Computed values

crystal; symmetry; experiment; theory; remark; result
hexagonal close-packed Y; -; a = 3.65, c = 5.73 Å (hexagonal); LAK; -; "lattice constant a 3.689 angstrom; unit-cell edge length c 5.976 angstrom"
monoclinic WO3; P21/c; formation enthalpy = -836.8 kJ/mol (298 K, summed from stepwise oxidation enthalpies); PET-MAD (a learned potential that was trained on r2SCAN), at its own relaxed structure and not DFT's; -; formation energy per atom -2.31 eV/atom
delafossite PdCrO2; -; -; HSEsol; in its own antiferromagnetic order; net spin moment 0.00 Bohr magnetons per atom
type-I clathrate K4Si23; -; volume = 20.24 Å³/atom (diffraction); LDA; -; atomic volume 19.6 A^3/atom